Simulation summary

Crystal  Space group  System  Method  Remark  Result  experimental value
delafossite copper aluminum oxide  #166  -  GW (G₀W₀@PBE)  -  computed lowest direct band-gap energy E_dir 3.061 eV  -
ScAlGa6O12  #1  -  HSE06  -  computed lowest direct band-gap energy E_dir 4.425 eV  -
CuInSn2P4  I-4  +2.4% uniaxial strain along [001], other dimensions held  SCAN  -  computed lowest direct band-gap energy E_dir 0.307 eV  -
MgTa2O6  P42/mnm  at 4 GPa  HSE06@PBE  -  computed lowest direct band-gap energy E_dir 4.890 eV  MgTa2O6 (P42/mnm) at ambient pressure: band gap 4.28 eV (absorption edge in optical transmission)
ZrSSe  P-3m1  -  r2SCAN+rVV10  -  computed lowest direct band-gap energy E_dir 1.015 eV  -
RbAgAu6S4  #8  +2% uniaxial strain along [010]  HSE06@PBE  -  computed lowest direct band-gap energy E_dir 1.569 eV  -
Ge5SiN8  R-3m  -1% biaxial strain in the (10-10) plane  HSE06@PBE  -  computed lowest direct band-gap energy E_dir 3.418 eV  -
titanium orthosilicate  #5  on the lattice of SnSiO4  revPBE  -  computed lowest direct band-gap energy E_dir 4.035 eV  -
TiZrS4  #164  +1.2% biaxial strain in the (0001) plane  r²SCAN  -  computed lowest direct band-gap energy E_dir 0.572 eV  -
K2TaNbO6  Pm  -  HSE06@PBE  -  computed lowest direct band-gap energy E_dir 4.040 eV  -
CsInMoWO8  P3m1  -  HSEsol  -  computed lowest direct band-gap energy E_dir 5.693 eV  -
bismuth sulfide  #166  -1.5% biaxial strain in the (0001) plane  PBEsol0  -  computed lowest direct band-gap energy E_dir 1.978 eV  Bi2S3 (Pnma): smallest direct gap 1.7 eV (electrodeposited film)
WSSe  #187  -  PBE  -  computed lowest direct band-gap energy E_dir 0.971 eV  WSSe (alloy, P63/mmc): optical gap 1.77 eV (1 layer, micro-photoluminescence peak)
Sb2S3  R-3m  -  mBJ  -  computed lowest direct band-gap energy E_dir 0.659 eV  Sb2S3 (Pnma): smallest direct gap 1.72 eV (single crystal, direct, optical absorption)
Al4PAs3  #156  on the lattice of Ga4PAs3  r²SCAN  -  computed lowest direct band-gap energy E_dir 2.196 eV  -
tungsten diselenide  -  two-dimensional (2D) nanosheet, on the lattice of WS2  PBE  -  computed lowest direct band-gap energy E_dir 2.125 eV  -
Cd2HgZnS4  P3m1  -1.6% biaxial strain in the (0001) plane  HSE06@PBE  -  computed lowest direct band-gap energy E_dir 1.549 eV  -
SnSi3  P3m1  -  LDA  doubtful: the gap is so narrow that the bands may be crossed or inverted  computed lowest direct band-gap energy E_dir 0.233 eV  -
Ga3Al2P4As  #160  -  HSE06  -  computed lowest direct band-gap energy E_dir 2.223 eV  -
SnGeSiN4  #8  -0.5% biaxial strain in the (001) plane  GLLB-SC  -  computed lowest direct band-gap energy E_dir 2.413 eV  -
CaSnO3  R3m  -  GW (G₀W₀@PBE)  -  computed lowest direct band-gap energy E_dir 4.581 eV  -
villiaumite (sodium fluoride)  -  at 3 GPa  HSE06  -  computed lowest direct band-gap energy E_dir 9.011 eV  NaF (Fm-3m) at ambient pressure: band gap 11.5 eV (approximate value)
GaAl3O6  R3  -  TPSS  -  computed lowest direct band-gap energy E_dir 5.055 eV  GaAl3O6 (alloy, R-3c): band gap 7.88 eV (film, XPS energy-loss onset)
W2MoS6  #156  -1.5% biaxial strain in the (0001) plane  rVV10  -  computed lowest direct band-gap energy E_dir 1.577 eV  -
AsNbO4  P-1  -  HSE06@PBE  -  computed lowest direct band-gap energy E_dir 3.825 eV  -
bismuth phosphate  #63  +1.5% biaxial strain in the (010) plane  LDA  -  computed lowest direct band-gap energy E_dir 3.957 eV  -
In2AlP3  #156  -  B3LYP  -  computed lowest direct band-gap energy E_dir 2.452 eV  -
Sc2PbS4  #62  +1% uniaxial strain along [001]  PBE  -  computed lowest direct band-gap energy E_dir 1.814 eV  -
BaZnSe2  #156  at 0.5 GPa  PBE  -  computed lowest direct band-gap energy E_dir 1.028 eV  -
corundum-type chromia  -  -  r2SCAN0  -  computed lowest direct band-gap energy E_dir 6.078 eV; largest single-site spin moment (m_max) 2.855 μB  ordered moment 2.8 μB (for Cr, 4.2 K); Cr2O3 (corundum, R-3c): smallest direct gap 3.2 eV (film, 300 K, UV-Vis-IR absorption)
YAl3O6  #12  -  HSE06@PBE  -  computed lowest direct band-gap energy E_dir 6.381 eV  -
HfZrSi2O8  #119  +0.8% biaxial strain in the (001) plane  LAK  -  computed lowest direct band-gap energy E_dir 5.482 eV  -